formula	symmetry	case	theory	result	experiment
Ga3PAsSb	P3m1	point defect Te_Sb, 1 in 4	DFT-PBEsol	lattice parameter along the a axis 4.080 Å; c-axis lattice parameter 9.976 Å; mean dopant-site bond length (CN = 4) 2.690 Å; change in cell volume per atom 1.199 %	-
HfO2	P42/nmc	Ta substituting for Hf, 1 in 8	DFT-PBEsol	lattice parameter along the a axis 3.554 Å; c-axis lattice parameter 5.101 Å; mean dopant-site bond length (CN = 4) 2.009 Å; change in cell volume per atom -0.447 %	-
M'-type YTaO4	-	-	DFT-PBEsol	lattice parameter along the a axis 5.105 Å; b-axis length 5.422 Å; c-axis lattice parameter 5.287 Å; β angle of the conventional unit cell 96.73 °	a = 5.295, b = 5.46, c = 5.108 Å (M' monoclinic, 300 K, P2/a setting, powder XRD, on the paper's own axes)
beta-InSe	-	point defect P_Se, 1 in 16	PBE+D3(BJ)	lattice parameter along the a axis 4.048 Å; c-axis lattice parameter 16.56 Å; mean dopant-site bond length (CN = 3) 2.519 Å; change in cell volume per atom -0.998 %	-
Sc2AgTiN4	P-6m2	point defect C_N (5-fold site), 25% C	DFT-PBEsol	lattice parameter along the a axis 3.547 Å; c-axis lattice parameter 9.543 Å; mean dopant-site bond length (CN = 5) 2.188 Å; change in cell volume per atom 1.928 %	-
SnBiSbTe4	R3m	-	rev-vdW-DF2	lattice parameter along the a axis 4.412 Å; c-axis lattice parameter 41.80 Å; mass per unit volume 6.786 g cm⁻³; mean NN distance 3.105 Å; average spacing between neighboring layers 13.94 Å	-
SnGe4Si	P3m1	-	DFT-PBEsol	lattice parameter along the a axis 4.090 Å; c-axis lattice parameter 10.04 Å; mass per unit volume 4.991 g cm⁻³; mean NN distance 2.466 Å; minimum interatomic distance excluding H atoms 2.411 Å	-
TiPtSi2	Pmn21	-	DFT-PBE	lattice parameter along the a axis 4.047 Å; b-axis length 5.672 Å; c-axis lattice parameter 5.114 Å; mass per unit volume 8.463 g cm⁻³; mean NN distance 2.566 Å; minimum atomic pair distance r_min 2.542 Å	-
NbWSe4	P-6m2	point defect Cl_Se (next to 3 W), 1 in 16	r2SCAN+D3(BJ)	lattice parameter along the a axis 3.366 Å; c-axis lattice parameter 12.73 Å; mean dopant-site bond length (CN = 3) 2.499 Å; change in cell volume per atom -2.032 %	-
GaVC2	P1	Sn substituting for Ga (site 5 of 5), 1 in 10	DFT-PBEsol	lattice parameter along the a axis 3.289 Å; b-axis length 5.602 Å; c-axis lattice parameter 13.13 Å; mean dopant-site bond length (CN = 4) 2.141 Å; change in cell volume per atom 1.275 %	-
CrO3	Ama2	point defect N_O (site 2 of 3), 4.17% N	r2SCAN+rVV10	lattice parameter along the a axis 5.703 Å; b-axis length 8.268 Å; c-axis lattice parameter 4.646 Å; average distance from the impurity site to its closest neighbour 1.613 Å; change in cell volume per atom -0.291 %	-
In3Ga2As5	Cm	-	DFT (r2SCAN)	lattice parameter along the a axis 7.270 Å; b-axis length 4.197 Å; c-axis lattice parameter 17.35 Å	-
Ge5Si9	Imm2	P substituting for Si (site 5 of 9), 5.56% P	DFT-PBEsol	lattice parameter along the a axis 3.897 Å; b-axis length 3.894 Å; c-axis lattice parameter 38.42 Å; mean dopant-site bond length (CN = 4) 2.374 Å; change in cell volume per atom -0.555 %	-
W6Re	C2/m	-	DFT (r2SCAN)	lattice parameter along the a axis 18.15 Å; b-axis length 4.466 Å; c-axis lattice parameter 2.734 Å; β angle of the conventional unit cell 95.75 °	-
Ag2PbO2	C2/c	-	DFT-PBE	lattice parameter along the a axis 8.798 Å; b-axis length 9.129 Å; c-axis lattice parameter 6.238 Å; β angle of the conventional unit cell 131.8 °	b = 8.704 Å (crystal structure refinement, on the paper's own axes)
La3FeO6	R3	N substituting for O (next to 1 Fe), 16.7% N	DFT-PBEsol	lattice parameter along the a axis 5.874 Å; c-axis lattice parameter 13.95 Å; average distance from the impurity site to its closest neighbour 1.768 Å; change in cell volume per atom -0.884 %	-